{"compound": "SrK₄Se₂F₂", "space_group": "P4/mmm", "method": "PET-MAD-S 1.6+D3(BJ) (machine-learned potential)", "average volume per atom [Å^3/atom]": 35}
{"compound": "Zr₂Cu", "space_group": "C2/m", "system": "-2.4% equibiaxial strain in (010)", "experiment": "unstrained Zr2Cu (I4/mmm): volume 19.33 Å³/atom (diffraction)", "method": "EAM (force field)", "average volume per atom [Å^3/atom]": 19}
{"compound": "h-scandium mononitride", "space_group": "P6₃/mmc", "experiment": "ScN (Fm-3m): volume 11.46 Å³/atom (diffraction)", "method": "GGA-PBE", "average volume per atom [Å^3/atom]": 14}
{"compound": "A15 IrTi₃", "space_group": "Pm3̄n", "experiment": "volume 15.64 Å³/atom (diffraction)", "method": "PET-MAD-S 1.6 (machine-learned potential)", "average volume per atom [Å^3/atom]": 16}
{"compound": "ScY₂LaO₆", "space_group": "Cm", "method": "GGA-PBE", "average volume per atom [Å^3/atom]": 14}
{"compound": "Co₂FeF₉", "space_group": "P1", "method": "PBE+U", "average volume per atom [Å^3/atom]": 13}
{"compound": "In5Sn", "space_group": "C2/m", "system": "+1.5% biaxial strain in the (010) plane", "method": "GGA-PBEsol", "average volume per atom [Å^3/atom]": 26}
{"compound": "ZnSnSb2", "space_group": "I-42d", "system": "at 4 GPa", "method": "SCAN", "average volume per atom [Å^3/atom]": 29}
{"compound": "TaLaP₂Cl₂", "space_group": "R3̄m", "method": "GGA-PBE", "average volume per atom [Å^3/atom]": 23}
{"compound": "AlGa₄TaTi₄", "space_group": "C2/m", "method": "GGA-PBE", "average volume per atom [Å^3/atom]": 16}
{"compound": "cubic sodium tantalum oxide", "space_group": "Pm3̄m", "experiment": "volume 12.15 Å³/atom (diffraction)", "method": "AM05", "average volume per atom [Å^3/atom]": 12}
{"compound": "θ-CuAl₂", "system": "at 9 GPa", "experiment": "CuAl2 (I4/mcm) at ambient pressure: volume 14.96 Å³/atom (diffraction)", "method": "EAM (force field)", "average volume per atom [Å^3/atom]": 14}